DFT results

| Crystal | Symmetry | System | Theory | Remark | Result | experimental value |
|---|---|---|---|---|---|---|
| LaIr2 | Fd-3m | - | r2SCAN+D3 | - | volume 19 Å³/atom | volume 18.92 Å³/atom (diffraction) |
| tetragonal nickel tantalum oxide NiTa2O6 | P42/mnm, tetragonal | - | r2SCAN0 | - | lattice constant a 4.701 Å; lattice constant c 9.088 Å | a = 4.7, c = 9.1 Å (trirutile) |
| rhombohedral BiFeO3 | R3c, rhombohedral | - | HSEsol | - | isotropic shear modulus 44.3 GPa; isotropic Young's modulus 118 GPa; isotropic Poisson's ratio 0.332; elastic constant C11 243 GPa; elastic constant C12 129 GPa; elastic constant C13 50.2 GPa | C11 215 GPa (by acoustic pump-probe spectroscopy, on a single crystal) |
| zircon-type TbVO4 | - | - | optB88-vdW | - | lattice constant a 7.183 Å; lattice constant c 6.324 Å | a = 7.166, c = 6.317 Å (zircon, powder x-ray diffraction) |
| rhombohedral CoCO3 | R-3c, rhombohedral | - | r2SCAN+D4 | - | lattice constant a 4.647 Å; lattice constant c 14.727 Å | a = 4.68 Å (cobaltocalcite) |
| dhcp La | - | - | PBE | - | lattice constant a 3.767 Å; lattice constant c 12.079 Å | a = 3.774, c = 12.171 Å (α, hP4, 298 K) |
| hexagonal yttrium indium oxide YInO3 | P63cm, hexagonal | - | B3LYP | - | calculated least direct gap 4.10 eV | - |
| orthorhombic sodium manganese fluoride NaMnF3 | Pnma, orthorhombic | - | HSE06 | - | bulk modulus 64 GPa | - |
| orthorhombic Tb4GaSbS9 | Aea2, orthorhombic | on the r2SCAN structure | DD-r2SCANH | 4f levels left out | calculated band gap 3.4 eV | band gap 2.44 eV (orthorhombic) |
| zircon-type ErVO4 | - | - | PBE0 | 4f levels left out | calculated least direct gap 5.35 eV | - |
| CuCd(SeO3)2 | P21/c | - | PBE | - | formation energy -0.8 eV/atom | - |
| LiFePO4 | Pnma | - | r2SCAN+D3 | D3 may have made this false; in its own antiferromagnetic order | magnetic moment 0.0 μB/atom | saturation moment per atom 0.6286 μB (orthorhombic olivine, single crystal, in a saturating field, 5 K, pulsed-field magnetization) |
| cubanite (CuFe2S3) | Pnma, orthorhombic | - | vdW-DF2 | - | formation energy -0.5 eV/atom | - |
| orthorhombic Sr(N3)2 | Fddd, orthorhombic | - | revPBE+D3 | of the electrons alone, at long wavelengths | refractive index 1.70; birefringence 0.392 | - |
| orthorhombic Sb2S3 | - | - | HSEsol | - | volume 24 Å³/atom | volume 24.33 Å³/atom (225 K, diffraction) |
| Fe7C3 | Pnma | - | LAK | - | magnetic moment 1.7 μB/atom | - |
| hexagonal intermetallic Y5Pb3 | P63/mcm, hexagonal | - | BEEF-vdW | - | lattice constant a 9.105 Å; lattice constant c 6.655 Å | - |
| chalcopyrite MgSiP2 | - | - | revTPSS | - | lattice constant a 5.758 Å; lattice constant c 10.078 Å | a = 5.721, c = 10.095 Å (diffraction) |
| cubic KMnF3 | - | - | PBE+D3 | - | calculated least direct gap 2.64 eV | - |
| cubic Cs2SnBr6 | - | - | r2SCAN+rVV10 | - | cohesive energy 3.01 eV per atom | - |
| Ce3Ga3Ge2O10S3 | P-62c | - | RPBE | - | calculated band gap 0.3 eV | - |
| pyrophanite (MnTiO3) | R-3 | - | r2SCAN | - | formation energy -2.8 eV/atom | formation enthalpy -1358 kJ/mol, or -2.815 eV/atom (trigonal, 298 K) |
| monoclinic BaTe4O9 | C2/c, monoclinic | - | RPBE | - | volume 20 Å³/atom | volume 16.88 Å³/atom (293 K, diffraction) |
| KClO4 | Pnma | - | r2SCAN+D3 | - | volume 15 Å³/atom | volume 14.80 Å³/atom (120 K, diffraction) |
| cubic chromium carbide Cr23C6 | Fm-3m, cubic | - | r2SCANh | - | calculated band gap 0.0 eV | band gap 0 eV (metallic, no gap) |
| alpha-As2Te3 | C2/m | - | optB88-vdW | - | lattice constant a 14.569 Å; lattice constant b 4.096 Å; lattice constant c 10.061 Å; cell angle β 96.03 degrees | a = 14.4 Å (300 K, on the paper's own axes) |
| D03 Fe3Si | - | - | revPBE+D3 | - | formation energy -0.4 eV/atom | formation enthalpy -0.244 eV/atom (298 K) |
| sursassite Mn2Al3Si3O11(OH)3 | - | - | r2SCAN+D3 | D3 may have made this false; in its own antiferromagnetic order | magnetic moment 0.0 μB/atom | - |
| trigonal manganese zinc arsenide Mn2ZnAs2 | P-3m1, trigonal | - | PBE+U | in its own antiferromagnetic order | magnetic moment 0.0 μB/atom | - |
| monoclinic Ga2Se3 | - | - | r2SCANh | - | lattice constant a 6.714 Å; lattice constant b 11.805 Å; lattice constant c 6.679 Å; cell angle β 108.56 degrees | a = 6.66 Å (diffraction structure determination, on the paper's own axes) |
| chalcopyrite CdGeAs2 | - | - | AM05 | - | lattice constant a 5.959 Å; lattice constant c 11.322 Å | a = 5.943, c = 11.217 Å (chalcopyrite, 298 K) |
| LiInS2 | Pna21 | - | HSE06 | - | calculated least direct gap 3.35 eV | band gap 3.57 eV (orthorhombic, direct) |